Calculated properties

Crystal & Symmetry & Case & Theory & Remark & Result & experiment \\
\hline
La₄PtZn₂Pd & Pmm2 & - & PET-OMat-S (machine-learned potential) & - & shear modulus (Hill average) 13.45 GPa; Young's modulus (Hill average) 37.19 GPa; Poisson's ratio (Hill average) 0.382; longitudinal speed of sound in a polycrystal 3.028 km/s; transverse speed of sound in a polycrystal 1.322 km/s; elastic Debye temperature 148.8 K & - \\
Mg₂AgBr₅ & Cmcm & - & r2SCAN & doubtful & hole mass (harmonic mean over directions) 1.392 m_e & - \\
C₃₄H₂₈N₄ & C2/m & - & r²SCAN+D3(BJ)-ATM & - & computed band gap 1.02 eV & - \\
Na₂ZnSnSe₄ & I4̄2m & 1 GPa & HSE06 & - & computed smallest direct gap 2.756 eV; hole mass (harmonic mean over directions) 0.601 m_e & - \\
PtAg₃ & Pm3̄m & - & SOGGA & - & density of states within about 0.2 eV of the Fermi level 0.309 states/eV per atom; mean Fermi velocity 7.948 10⁵ m/s; energy relative to the I4/mmm structure -5.12 meV/atom & - \\
LuCrRh₆ & P4/mmm & - & HSE06 & - & volume 14.2 Å³/atom & - \\
Pt4CuZn3 & I4/mmm & +3% biaxial strain in the (110) plane, other dimensions held & PBEsol & - & density of states within about 0.2 eV of the Fermi level 0.294 states/eV per atom; energy relative to the unstrained cell 32.57 meV/atom; mean in-plane stress, positive in tension 11.78 GPa & - \\
CaPdAl₂Ge & I4mm & - & r2SCAN & - & energy of formation -0.74 eV/atom & - \\
Mg₂CdAuZn₄ & Pm & - & r2SCAN & - & volume 18.0 Å³/atom & - \\
Ba₃SnTe₄ & Pmm2 & - & HSE06 & - & computed smallest direct gap 1.515 eV & - \\
CoPt & P3̄m1 & ε_biax = +1% in the (0001) plane, all other strains zero & PBEsol+DMFT & - & largest lasting moment of a d shell in the paramagnet 1.286 μB; largest instantaneous moment of a d shell 1.795 μB; mass enhancement of the quasiparticles 2.780 & - \\
TiSn2PtSe8 & P2/m & - & vdW-DF2 & - & shear modulus (Hill average) 12.45 GPa; Young's modulus (Hill average) 32.52 GPa; Poisson's ratio (Hill average) 0.305 & - \\
Ca₄Ti₃O₁₀ & I4/mmm & - & MACE-MPA-0 (machine-learned potential) & without LO-TO splitting & top optical phonon 786 cm-1 & - \\
Ag2ZnSnSTe3 & Cm & - & r2SCAN & - & volume 29.6 Å³/atom & - \\
RhSbS & Pmn2₁ & - & BEEF-vdW & - & elastic Debye temperature 348.6 K & - \\
Y3Zn2Ga & P-3m1 & +2.4% biaxial strain in the (0001) plane, other dimensions held & rev-vdW-DF2 & - & density of states within about 0.2 eV of the Fermi level 0.927 states/eV per atom & - \\
CoNiCuAl₂ & P3m1 & 9 GPa & r2SCAN & - & computed band gap 0.00 eV & - \\
MnGa₄ & Im3̄m & - & HISS & not the ground state & density of states within about 0.2 eV of the Fermi level 0.330 states/eV per atom; spin polarisation near the Fermi level 21.30 %; largest spin moment on one atom 3.147 μB & ordered moment = 0.8 μB (cubic PtHg4 type, for Mn, 1.5 K, neutron powder diffraction) \\
C10H9BrClNO2 & P21 & at 2 GPa & HSE06+D3 & - & mean electron mass 2.67 m_e & - \\
Zr₃CrSe₆ & R3̄ & - & PET-OMat-S (machine-learned potential) & - & lowest optical phonon at the zone centre (negative if imaginary) 107.2 cm⁻¹ & - \\
AlRuNi2C & P4/mmm & - & r2SCAN & - & density 7.633 g/cm³; mean distance to the nearest neighbour 2.057 Å; lattice constant a 3.764 Å; lattice constant c 3.954 Å; mean distance from the Al site to its 12 nearest neighbours 2.707 Å & - \\
AgCuZnSiSe₄ & I4̄ & - & HSE06 & - & volume 22.9 Å³/atom & - \\
Ga2TeSe & P-3m1 & at 2 GPa & MS2 & - & computed band gap 0.60 eV & GaTe0.5Se0.5 (alloy, monoclinic, C2/m): band gap = 1.8 eV (nanostructure, photoluminescence) \\
MAX-phase Ti₂AlN & - & uniaxially strained by +0.8% along [0001] & r2SCAN & - & density of states within about 0.2 eV of the Fermi level 0.456 states/eV per atom; energy relative to the unstrained cell 0.695 meV/atom; uniaxial stress, positive in tension 2.122 GPa & - \\
Sc₂Ni₃ & Cmce & - & HSE06 & without LO-TO splitting & top optical phonon 329 cm-1 & - \\
Sc₃TiPd₄ & I4/mmm & - & PET-MAD-S 1.6 (machine-learned potential) & - & bulk modulus 110 GPa & - \\
Ag₄TeO₄S & P2₁3 & 10 GPa & PBEsol & - & mean electron mass 0.34 m_e & - \\
bcc Sn & Im3̄m & - & HSE06 & - & computed band gap 0.00 eV & Sn (α, Fd-3m): band gap = 0.0 eV (300 K) \\
ZrTaCoSi₂ & I4̄m2 & - & LDA & - & density of states within about 0.2 eV of the Fermi level 0.887 states/eV per atom; spin polarisation near the Fermi level -0.72 %; largest spin moment on one atom 0.846 μB & - \\
GaB₄AsSb₄ & Cm & - & r2SCAN & - & lattice constant a 12.47 Å; lattice constant b 3.758 Å; lattice constant c 9.290 Å; density 5.897 g/cm³; mean distance to the nearest neighbour 2.247 Å; β of the conventional cell 119.2 ° & - \\
Sr₂LaFe₃O₉ & P3̄m1 & +1% (0001) biaxial strain & PBEsol & - & density of states within about 0.4 eV of the Fermi level 0.329 states/eV per atom; spin polarisation near the Fermi level -49.76 %; largest spin moment on one atom 2.721 μB; energy relative to the unstrained cell 2.176 meV/atom; mean in-plane stress, positive in tension 3.454 GPa & unstrained Sr2LaFe3O9 (P-3c1): ordered moment = 3.28 μB (for Fe, 5 K, neutron powder diffraction) \\
Hf₃Zr₂VN₆ & P3m1 & -1% (0001) biaxial strain & MACE-MPA-0 (machine-learned potential) & - & volume 11.2 Å³/atom & - \\